Computed values

- Hf-W-Al-Ga compound Hf$_2$WAl$_2$Ga (space group C2/m): PBEsol cell volume per atom 17.0 Å³ per atom
- niobium arsenide NbAs (space group I4$_1$md): PET-OMat-S (machine-learned potential) cell volume per atom 17.9 Å³ per atom; vs experiment: volume = 17.39 Å³/atom (diffraction)
- Cd$_2$SiGeP$_3$Bi (space group P1): LDA cell volume per atom 23.6 Å³ per atom
- Nb-Co-Al compound NbCo$_3$Al$_2$ (space group P4/mmm): MACE-MPA-0 (machine-learned potential) cell volume per atom 12.6 Å³ per atom
- titanium aluminum gallium nitride Ti$_6$AlGa$_2$N$_3$ (space group C2/m), ordered C2/m structure with 67% unlike-atom pairs: PBEsol cell volume per atom 12.8 Å³ per atom
- Cu2CdIn2Se5 (space group Cm), +0.8% biaxial strain in the (001) plane: SevenNet-l3i5 (machine-learned potential) cell volume per atom 26.4 Å³ per atom
- Ti2MoGe2Si4 (space group C222), -0.75% biaxial strain in the (100) plane: r2SCAN cell volume per atom 14.1 Å³ per atom
- hafnium titanium rhodium silicide Hf$_3$TiRh$_4$Si$_4$ (space group Pm): PET-OMAD-S (machine-learned potential) cell volume per atom 15.1 Å³ per atom
- α-UH2O4, (100) plane strained biaxially by +1%: SevenNet-l3i5 (machine-learned potential) cell volume per atom 11.1 Å³ per atom; vs experiment: unstrained UH2O4 (Pbca): volume = 12.59 Å³/atom (diffraction)
- calcium indium silicide CaInSi (space group P6$_3$/mmc), P = 2 GPa: MACE-MPA-0 (machine-learned potential) cell volume per atom 23.2 Å³ per atom
- HfMo5 (space group Cmmm): PET-OMat-S (machine-learned potential) cell volume per atom 16.5 Å³ per atom
- ReB3 (space group R-3m), +3% biaxial strain in the (0001) plane: SCAN+rVV10 cell volume per atom 9.3 Å³ per atom